Calculated properties

crystal	symmetry	case	functional	cell volume per atom [Å3/atom]	experiment
Zn₂Cd₆SSe₇	P3m1, trigonal	ε_biax = +1.5% in the (0001) plane	Stillinger-Weber (force field)	27	-
Pt₅Mn	Cmmm, orthorhombic	ε_biax = -1% in the (010) plane	PET-OMat-S (machine-learned potential)	15	-
LaPd2Ag3	P6/mmm	-	HSE03+SOC	20	-
Cu₄ScY₃Si₄	C2/m, monoclinic	-	DFT-r2SCAN	18	-
γ-Si₃N₄	-	uniaxial strain ∥ [111]: +3%	DFT-PBEsol	9	unstrained Si3N4 (P63/m): volume = 10.40 Å³/atom (295 K, diffraction)
Ga₂ScZr₆O₃	C2/m, monoclinic	-	BEEF-vdW	17	-
PdK₂O₂	Immm, orthorhombic	-	SevenNet-l3i5+D3(BJ) (machine-learned potential)	16	-
Y₃GeS₂	P3̄m1, trigonal	-	r2SCAN+D3(BJ)-ATM+SOC	23	-
In₅PtCa	P4/mmm, tetragonal	-	r2SCAN+SOC	24	-
GeSi₂	P3̄m1, trigonal	-	DFT-r2SCAN	21	-
rutile GeO₂	-	-	DFT (LDA)	9	volume = 9.20 Å³/atom (diffraction)
Mg₂PH	R3̄m, rhombohedral	-	DFT-r2SCAN	20	-